MACE-MPA-0 (machine-learned potential) gives Li4O6SbV (C2) a shear modulus (Hill average) of 48.11 GPa, a Young's modulus (Hill average) of 122.9 GPa, a Poisson's ratio (Hill average) of 0.277, a longitudinal speed of sound in a polycrystal of 6.077 km/s, a transverse speed of sound in a polycrystal of 3.373 km/s and an elastic Debye temperature of 524.5 K.
GW (G0W0@PBE) predicts that CaMg2Sb2 (P-3m1) (+2.4% biaxial strain in the (10-10) plane) has a computed band gap of 1.42 eV.
RPBE predicts that HfNbO4 (P-4m2) has a density of states within about 0.2 eV of the Fermi level of 0.668 states/eV per atom.
SevenNet-0 (machine-learned potential) gives O8PbSi3 (C2) an energy of formation of -2.24 eV/atom.
SevenNet-l3i5 (machine-learned potential) gives CoRu7 (P4/mmm) (-0.8% uniaxial strain along [001]) an energy relative to the unstrained cell of 0.369 meV/atom and a uniaxial stress, positive in tension of -1.063 GPa.
DFT-PBE gives CoNiSi (F-43m) a volume of 12.9 Å³/atom.
DFT (LDA) predicts that tetragonal OPd (remark: without LO-TO splitting) has a top optical phonon of 633 cm-1. When it is measured, the highest zone-centre phonon is 651 cm⁻¹ (single crystal, polarized Raman scattering).
DFT-PBEsol predicts that a nanosheet of Hf2S3Se3Zr (+2% uniaxial strain along a shortest lattice vector) has a lattice constant a of 3.737 Å, a lattice constant b of 18.93 Å, a mean distance to the nearest neighbour of 2.566 Å, a height between the outermost atoms of 3.168 Å, a shortest distance from Hf to its first shell of neighbours of 2.506 Å and a longest distance from Hf to its first shell of neighbours of 2.663 Å.